orthorhombic RbB3O5 (P212121) was studied in DD-r²SCANH with spin-orbit coupling, where its calculated band gap equals 9.96 eV. benitoite-type BaTiSi3O9 was studied in HSE06 hybrid DFT, where its calculated band gap equals 5.04 eV. tetragonal Li4BaBi2Te (P4/mmm) was studied in HSE06 hybrid DFT, where its calculated band gap equals 0.30 eV. orthorhombic Cs2LiAlAs2 (Ibam) (start: r²SCAN) was studied in GW (G0W0 from r²SCAN), where its calculated band gap equals 2.59 eV. beta-Li2TiO3 (C2/c) was studied in an optimally tuned hybrid, where its calculated band gap equals 5.42 eV. rhombohedral MgGe2As2S2 (R-3m) was studied in HSE06 hybrid DFT, where its calculated band gap equals 1.68 eV. Within r²SCAN+rVV10, orthorhombic GeSeS (Pmmn) is found to have a calculated band gap of 0.42 eV. In experiments on RbBiS2 (R-3m), the band gap is 1.36 eV (300 K, thermal gap). RbBiS2 (C2/c) was studied in r2SCAN meta-GGA, where its calculated band gap equals 2.03 eV. monoclinic BaBeB2O5 (C2) was studied in HSE06 hybrid DFT, where its calculated band gap equals 6.98 eV. Within HSE06 hybrid DFT, hexagonal CsK4LiSb2 (P63/mmc) is found to have a calculated band gap of 1.20 eV. Within HSE06 hybrid DFT, orthorhombic LiZr2N3 (Immm) is found to have a calculated band gap of 1.59 eV. monoclinic Tl2SnBr2F4 (C2/m) was studied in HSE06 hybrid DFT, where its calculated band gap equals 4.45 eV. tetragonal RbLiS (P4/nmm) was studied in HSE06 hybrid DFT, where its calculated band gap equals 3.83 eV. monoclinic Rb4SrCd4O7 (C2/c) was studied in r2SCAN meta-GGA, where its calculated band gap equals 1.30 eV. rhombohedral PbSn(BO3)2 (R-3) was studied in HSE06 hybrid DFT, where its calculated band gap equals 4.91 eV. Within r2SCAN meta-GGA, trigonal Rb4HgC16 (P-3m1) is found to have a calculated band gap of 0.00 eV. tetragonal KCrThS4 (I4mm) was studied in HSE06 hybrid DFT, where its calculated band gap equals 1.62 eV. Measurements on InO(OH) (Pmn21) find an optical gap of 3.7 eV (at an unstated temperature, by diffuse reflectance, on a powder). Within HSE06 hybrid DFT, InO(OH) (Pmn21) is found to have a calculated band gap of 3.53 eV. Within DD-r²SCANH with spin-orbit coupling, monoclinic CsScSn2O6 (C2/m) is found to have a calculated band gap of 5.89 eV. Within TASK, tetragonal TlAuS2 (I-42d) is found to have a calculated band gap of 0.00 eV. Within HSE06 hybrid DFT, monoclinic Cs2Li2ZrPo4 (C2/m) is found to have a calculated band gap of 0.74 eV. monoclinic BiI2Cl (C2/m) was studied in HSE06 hybrid DFT, where its calculated band gap equals 2.52 eV. orthorhombic SrCaSe2S2 (F222) was studied in HSE06+D3, where its calculated band gap equals 1.64 eV. Within r2SCAN meta-GGA, PtAs (P63/mmc) is found to have a calculated band gap of 0.00 eV. Measurements on CsAgCl2 (Cmcm) find an optical gap of 4.38 eV (powder, indirect, microcrystals grown with NaCl additive (Na/Ag = 0.5), Tauc plot). CsAgCl2 (Cmcm) was studied in r²SCAN+rVV10, where its calculated band gap equals 2.80 eV. Within r2SCAN meta-GGA, hexagonal Lu2IrSiTe (P63/mmc) is found to have a calculated band gap of 0.00 eV. thiogallate-type Hg2SnSe4 was studied in HSE06 hybrid DFT, where its calculated band gap equals 1.09 eV. When ScPO4 (I41/amd) is measured, the optical gap is 7.5 eV (powder, exciton peak in VUV luminescence excitation spectrum). Within HSE06 hybrid DFT, zircon-type ScPO4 is found to have a calculated band gap of 6.73 eV. Within HSE06 hybrid DFT, trigonal Cd2O(OH)2 (P-3m1) is found to have a calculated band gap of 2.20 eV. AcBiTe (P4/nmm) was studied in r2SCAN meta-GGA, where its calculated band gap equals 0.00 eV. Within an optimally tuned hybrid with spin-orbit coupling, monoclinic CdSbO2Br (P21/m) is found to have a calculated band gap of 3.92 eV. Within r2SCAN meta-GGA, tetragonal BaSrB4C4 (P4/m) is found to have a calculated band gap of 0.00 eV.